Simulation summary

With r2SCAN+D3(BJ), we obtain for ordered MoS1.5Te0.5 (Pmn2_1) a directionally averaged hole effective mass (harmonic mean) of 0.939 m₀.
With RPBE, we obtain for rock salt ErSb (Fm-3m) (under biaxial strain of +2% in the (111) plane, other dimensions fixed) a net magnetization of 1.39 μB/atom.
With PBE, we obtain for Cu2NI (I-4m2) (remark: without LO-TO splitting) a highest-frequency Γ mode without LO–TO splitting of 680 cm-1.
With PET-MAD-S 1.6 (machine-learned potential), we obtain for MgZn4S4Se (R3m) (+1.2% biaxial strain in the (0001) plane) a ΔE vs. the undeformed cell of 2.410 meV atom⁻¹ and a half-trace of the in-plane stress tensor (compression negative) of 1.556 GPa.
Calculations on FeCu3 (P4/mmm) ((001) plane strained biaxially by +2.4%) with r2SCAN+rVV10 yield a density of states N(E) averaged over approximately EF ± 0.4 eV of 0.736 states/eV per atom and a largest local magnetic moment (spin contribution) of 3.079 μB.
Calculations on Rb2Cs2PI (R-3m) with PBE (remark: without LO-TO splitting) yield a highest-frequency Γ mode without LO–TO splitting of 164 cm-1.
Calculations on CoNi2Si6 (P-3m1) with PBEsol yield a computed bandgap of 0.00 eV.
With optB86b-vdW, we obtain for MnHg2S3 (I-4m2) a largest local magnetic moment (spin contribution) of 3.968 μB.
With GFN1-xTB (tight binding), we obtain for CuPt-type In0.5Ga0.5P (under biaxial strain of -3.6% in the (10-10) plane, other dimensions fixed) a ΔE vs. the undeformed cell of 36.34 meV atom⁻¹ and a half-trace of the in-plane stress tensor (compression negative) of -7.246 GPa.
Calculations on Ba2ZrTiO6 (P4/mmm) (initialized in orthorhombic Pmm2) with PBE yield an energy difference ΔE with respect to the P4/mmm phase of -0.02 meV atom⁻¹.
Calculations on SrAl2ZrO6 (I-42m) with SevenNet-l3i5 (machine-learned potential) (remark: without LO-TO splitting) yield a highest-frequency Γ mode without LO–TO splitting of 720 cm-1.
Calculations on NiFe (Pm-3m) with r2SCAN yield a net magnetization of 1.91 μB/atom. Experimentally, Fe0.5Ni0.5 (alloy, Fm-3m) has a saturation moment per atom of 1.65 μB (magnetisation).
With SevenNet-l3i5 (machine-learned potential), we obtain for CuInSnO4 (Pmc2_1) a lowest Γ-point phonon frequency excluding acoustic modes (imaginary reported as negative) of -81.68 cm-1.
Calculations on NbTaV2Si4 (Pmm2) with PBEsol yield an atomic volume of 14.3 Å^3/atom.
Calculations on In2GaAl3N6 (Cm) ([010] axis strained uniaxially by +0.8%) with PBE0@PBE yield a computed Eg (direct) of 3.228 eV.
Calculations on CsFeMo2O8 (P-3m1) with r2SCAN yield a net magnetization of 0.42 μB/atom.